MACE-MPA-0 (machine-learned potential) gives hcp Ta in P63/mmc a volume of 18.6 Å^3/atom. In experiments on Ta (P-421m), the volume is 18.34 Å³/atom (diffraction).
rigid-ion Morse (force field) predicts that MgZnO2 in R-3m (-1.5% biaxial strain in the (0001) plane) has a volume of 9.1 Å^3/atom.
SevenNet-l3i5 (machine-learned potential) gives SnHfIn2Cu2O8 in Imm2, no. 44 a volume of 13.2 Å^3/atom.
SevenNet-l3i5 (machine-learned potential) gives MgGe2ZnO4 in P3m1, no. 156 a volume of 14.6 Å^3/atom.
GGA-PBEsol predicts that AuAgCs2Cl6 in Fm-3m, no. 225 has a volume of 26.2 Å^3/atom. As measured, AuAgCs2Cl6 (Fm-3m) has a volume of 28.53 Å³/atom (diffraction).
GFN1-xTB (tight binding) gives Si7C6Ge in R3m, no. 160 (external pressure of 6 GPa) a volume of 12.4 Å^3/atom.
PET-OMAD-S (machine-learned potential) gives calcium digermanide in P-3m1, no. 164 a volume of 22.5 Å^3/atom.
GFN1-xTB (tight binding) predicts that wurtzite GaN in P63mc (-0.5% biaxial strain in the (0001) plane) has a volume of 12.9 Å^3/atom. Measurements on unstrained GaN (P63mc) find a volume of 11.52 Å³/atom (diffraction).